When the lithium ruthenium oxide LiRuO₂ (space group Fd-3m, no. 227) (double counting: following, bands: r2scan, kelvin: 600) is calculated with r2SCAN+DMFT at 600 K, paramagnetic, with an assumed rate for phonons, the DMFT resistivity in the paramagnetic state at 600 K is 226 μΩ·cm.

We ran r2SCAN+U, with HSE06's ε∞ on Fe2WO6 (space group P42/mnm) and found that its maximum phonon frequency ω_max at Γ (with NAC) is 851 cm⁻¹ and its static birefringence is 0.32.

When the strontium nickel hydride Sr₂NiH₄ (space group Pnma, no. 62) is calculated with DFT (r2SCAN), the magnetic moment per atom is 0.0 μB/atom.

We ran PBE0 on Sr8Zr3TiGe4O24 (space group Pm-3m) and found that its average volume per atom is 12 Å³/atom.

We ran DFT (r2SCAN) on Al5SiAs4 (space group R3m) and found that its average volume per atom is 23 Å³/atom.

We ran r2SCAN, from the optical spectrum on Bi₃Ho₈O₈Te (space group C2/m, no. 12) and found that its ħω_p (Drude) is 2.96 eV.

We ran hybrid DFT (HSE06) on LaNa₂S₄Sb (space group C2, no. 5) and found that its computed Eg^dir is 2.01 eV.

We ran r2SCAN+rVV10 on the (11-20) surface of AlBPN (space group R3m) and found that its surface energy per unit area is 1.8 J m⁻².

We ran a photodiode's simulation (drift-diffusion, with HSE06's gap and AMSET on r2SCAN's bands) on Bi₂Cl₃O₃Y (space group P4/nmm, no. 129) (wavelength: 248, thickness: 2000, diameter: 80, bias: 5, gap: HSE06, bands: semilocal) and found that its photodetector bandwidth is 1.71 GHz, its quantum efficiency at a wavelength of 248 nm is 100 %, its efficiency-bandwidth product is 1.71 GHz and its saturation current density J_sat is 328.4 A/cm².

When NbSi₂Te₂Ti (space group P4mm, no. 99) is calculated with r2SCAN+rVV10, the magnetic moment per atom is 0.0 μB/atom.

We ran Boltzmann equation in r2SCAN+U on infinite-layer FeO₂Sr (space group P4/mmm, no. 123) (temperature: 300, grain: 50) and found that its mean phonon Γ/ω at 300 K (r2SCAN+U BTE) is 2.98 % and its coherence fraction κC/κL at 300 K (r2SCAN+U, BTE) is 3.65 %.

When monoclinic scandium(III) oxide is calculated with DFT (r2SCAN), the shear modulus is 85 GPa and the modulus of elasticity is 221 GPa. In experiments on Sc2O3 (Ia-3), the shear modulus is 90.5 GPa (on a polycrystal) and the Young's modulus is 227.6 GPa (sonic resonance).

We ran r2SCAN+U on the lithium iron fluoride LiFeF₄ (space group P2₁/c, no. 14) and found that its largest site-resolved magnetic moment is 4.03 μ_B, its magnetization is 0.00 T and its FM stabilisation energy against the most favourable competing order is -57 meV per magnetic atom.

We ran hybrid DFT (HSE06) on scheelite-type dysprosium orthoniobate (remark: 4f levels left out) and found that its computed band gap Eg is 5.5 eV. Experiment gives DyNbO4 (monoclinic fergusonite, C2/c) a band gap of 4.9 eV (powder, 300 K, diffuse reflectance).

When the lithium yttrium cadmium telluride LiYCd₂Te₄ (space group P3m1, no. 156) (bands: hse06, direction: fastest, kelvin: 300, field: 100, length: 50, deformation: 0.5) is calculated with ensemble Monte Carlo (on r2SCAN's valleys corrected by HSE06, with an input set by hand) (remark: with an input chosen by hand), the electron vd (100 kV/cm) is 0.63 10⁷ cm/s, the average energy per electron in an electric field of 100 kV/cm is 0.129 eV, the mean electron velocity over the first 50 nm of travel (E = 100 kV/cm) is 0.58 10⁷ cm/s and the electron drift mobility in the field direction from Monte Carlo simulation is 65 cm²/(V s).

When the barium zinc nitride Ba₂ZnN₂ (space group I4/mmm, no. 139) is calculated with hybrid DFT (HSE06), the computed Eg^dir is 1.33 eV.